* cobalt nickel silicide (CoNi$_3$Si$_8$) (Cmmm): PBEsol volume 12.8 Å³ per atom
* double perovskite Ba$_2$AgO$_6$I: PBE+D3(BJ) volume 15.5 Å³ per atom
* SbB$_3$N$_4$ (P-6m2): LDA volume 10.7 Å³ per atom
* bcc Ag: PBE volume 18.0 Å³ per atom; vs experiment: Ag (Fm-3m): volume 16.87 Å³/atom (diffraction)
* tantalum vanadium selenide (TaVSe$_5$) (Cmcm), under 6 GPa pressure: PBEsol volume 25.7 Å³ per atom
* zinc cadmium tin oxide (ZnCdSn$_2$O$_6$) (R3), +1.2% [0001] uniaxial strain: LDA volume 11.9 Å³ per atom
* intermetallic LaAu (Cmcm): r²SCAN volume 27.7 Å³ per atom
* gallium aluminum oxide (GaAlO$_3$) (R-3), (0001) in-plane biaxial strain of +1.5%: MACE-MPA-0 (machine-learned potential) volume 9.5 Å³ per atom
* Rb$_2$GeS$_3$ (C2/m), (001) in-plane biaxial strain of +4.5%: PET-OMat-S (machine-learned potential) volume 34.5 Å³ per atom; vs experiment: unstrained Rb2GeS3 (C2/m): volume 30.40 Å³/atom (296 K, diffraction)
* wurtzite GaN (P63mc), +1% uniaxial strain along [1-100]: Stillinger-Weber (force field) volume 11.5 Å³ per atom; vs experiment: unstrained GaN (P63mc): volume 11.52 Å³/atom (diffraction)
* tungsten sulfide (WS$_2$) (P6$_3$/mmc), (0001) in-plane biaxial strain of +4.5%: PBE+D3(BJ) volume 18.8 Å³ per atom; vs experiment: unstrained WS2 (P63/mmc): volume 17.68 Å³/atom (diffraction)
* intermetallic LiZr$_2$NiIn (Cmmm), (001) in-plane biaxial strain of +0.5%: MACE-MPA-0 (machine-learned potential) volume 18.7 Å³ per atom